First-principles data

crystal; space group; case; experiment; functional; remark; result
monoclinic TeSe₃O₈; Pm; -; -; MACE-MPA-0+D3(BJ) (machine-learned potential); -; volume 14.8 Å³/atom
orthorhombic Co₂Te₂ClBr; Pmm2; two-dimensional crystal, 2 layers thick; -; r²SCAN+rVV10; doubtful; spin polarisation near the Fermi level 3.63 %
orthorhombic GaInAsSb; Pmn2₁; substitutional Pb impurity at the Ga site (Pb_Ga), sublattice concentration 1/8; -; HSE; -; substitution energy 1.35 eV
LiNi2Si; Fm-3m; (110) surface, 9.7 Å film; -; r²SCAN; -; density of states within about 0.2 eV of the Fermi level 0.532 states/eV per atom
B20 FeSi; -; substitutional Ir impurity at the Si site (Ir_Si), 12.5% Ir doping; -; r²SCAN+rVV10; doubtful: the moment doesn't fit the electron count, so bands are partly filled on this k-mesh; "net spin moment of the cell 13.38 μB; largest spin moment on one atom 2.334 μB"
monoclinic Nb₂O₅; C2/m; -; Nb2O5 (P2/m): Poisson's ratio 0.32 (polycrystal, 295 K, sonic resonance); PET-OMat-S (machine-learned potential); -; "Poisson's ratio (Hill average) 0.351; longitudinal speed of sound in a polycrystal 4.926 km/s; transverse speed of sound in a polycrystal 2.357 km/s; elastic Debye temperature 296.7 K"
Mg6MnGa2; P-62m; -; -; r²SCAN; not the ground state; "density of states within about 0.2 eV of the Fermi level 0.475 states/eV per atom; spin polarisation near the Fermi level -28.18 %; largest spin moment on one atom 4.128 μB"
monoclinic TaSc₁₀Ge₅; C2/m; closely spaced dopants; -; HSE; -; density of states within about 0.4 eV of the Fermi level 0.562 states/eV per atom
BaLaNO; R3m; (11-20) surface, 11.3 Å film; -; HSE; -; electron affinity 0.99 eV
tetragonal InPd₄Y₅(101) surface; P4/mmm; 13.7-Å-thick slab; -; HSE; -; calculated band gap 0.00 eV
tetragonal AgZr₂S₄; I4₁/amd; neutral vacancy on the S sublattice (V_S), 28-site supercell; -; rMGGAC; -; density of states within about 0.4 eV of the Fermi level 0.421 states/eV per atom
monoclinic Ni₆PtPdMn₄; C2/m; -; -; r²SCAN; -; calculated band gap 0.00 eV
Ca2CuAl3; P63/mmc; -; -; r²SCAN; -; "lattice constant a 5.619 Å; lattice constant c 8.773 Å; density 3.111 g/cm³; mean distance to the nearest neighbour 2.871 Å; shortest distance between two atoms 2.712 Å"
tetragonal Zn₂HgCdS₄; I4̄; neutral vacancy on the Hg sublattice (V_Hg), 32-site supercell; -; GGA-PBEsol; doubtful: the moment doesn't fit the electron count, so bands are partly filled on this k-mesh; "calculated widest gap near the Fermi level 1.114 eV; calculated gap between filled and empty levels 0.000 eV"
Y3Ni8Ag; R3m; Sc substituting for Y (next to 12 Ni and 4 Y), 1 in 9; -; r²SCAN; -; density of states within about 0.4 eV of the Fermi level 0.806 states/eV per atom
tetragonal ordered MgS₀.₅Te₀.₅; I4̄2d; -; -; PBEsol+D3; -; volume 27.3 Å³/atom
orthorhombic Bi₂BaO₆; Fddd; -; -; r²SCAN+rVV10; -; formation energy -1.52 eV/atom
tetragonal AlCu₂Co₂(101) surface; I4/mmm; 8.2-Å-thick slab; -; BEEF-vdW; -; calculated band gap 0.00 eV
hexagonal RhHfGe(101̄0) surface; P6̄2m; 22.7-Å-thick slab; -; GGA-PBEsol; -; density of states within about 0.2 eV of the Fermi level 0.659 states/eV per atom
trigonal Mn₃Cr₂V₄; P3̄m1; neutral vanadium on the Cr site, 36-site supercell; -; GGA-PBEsol; -; density of states within about 0.4 eV of the Fermi level 0.718 states/eV per atom
hexagonal Zn₃Zr; P6₃/mmc; -; -; LDA; -; density of states within about 0.4 eV of the Fermi level 0.403 states/eV per atom
rhombohedral PbBi₂CdO₆; R3; substitutional F impurity at the O site (F_O) (site 1 of 2), sublattice concentration 1/24; -; r²SCAN; -; "net spin moment of the cell 1 μB; largest spin moment on one atom 0.187 μB"
Ge3Si; Pmm2; (010) surface, 19.5 Å film, hydrogen-capped; -; r²SCAN; -; electron affinity 3.73 eV
hexagonal SnMn(101̄0) surface; P6/mmm; 12.3-Å-thick slab; -; HSE; -; calculated band gap 0.00 eV
tetragonal TaSrNO₂; I4cm; -; -; MACE-MPA-0+D3(BJ) (machine-learned potential); -; "shear modulus (Hill average) 104.5 GPa; Young's modulus (Hill average) 259.2 GPa; elastic constant C11 286.8 GPa; elastic constant C12 106.2 GPa; elastic constant C13 97.30 GPa; elastic constant C33 322.0 GPa"
K2AuIBr4; C2/m; -; -; GGA-PBEsol; -; volume 34.0 Å³/atom
monoclinic W₂Ta₂S₇Se; Cm; two-dimensional crystal, 1 monolayer; -; HSE06+D3(BJ); doubtful; electron affinity 5.64 eV
orthorhombic ScY₃O₆; Cmc2₁; neutral vacancy on the Sc sublattice (V_Sc), 40-site supercell; -; GGA-PBEsol; -; "net spin moment of the cell 3 μB; largest spin moment on one atom 0.308 μB"
Pt3Al; Pm-3m; -; -; r²SCAN; -; density of states within about 0.4 eV of the Fermi level 0.586 states/eV per atom
orthorhombic CuY₃O; Cmcm; neutral vacancy on the Cu sublattice (V_Cu), 30 atoms per supercell, pure elements as reference; -; LDA; doubtful: it includes the strain energy of another functional's geometry; formation energy 1.33 eV
wurtzstannite ZnCu₂SiSe₄; -; substitutional As impurity at the Si site (As_Si), sublattice concentration 1/4; undoped ZnCu2SiSe4 (wurtz-stannite, Pmn21): band gap 2.2 eV (300 K, indirect); r²SCAN; -; "calculated widest gap near the Fermi level 0.745 eV; calculated gap between filled and empty levels 0.000 eV"
tetragonal Pd₅PtAs; P4/mmm; substitutional Si impurity at the As site (Si_As), sublattice concentration 1/4; -; GGA-PBEsol; -; density of states within about 0.4 eV of the Fermi level 0.841 states/eV per atom